We ran r2SCAN on InRb2Ge4As7 (space group Cm) and found that its average volume per atom is 30.2 Å³ per atom.
As measured, PbMoO4 (I41/a) has a volume of 14.88 Å³/atom (diffraction). When wulfenite (PbMoO4) (space group I41/a) is calculated with HSE06, the average volume per atom is 15.2 Å³ per atom.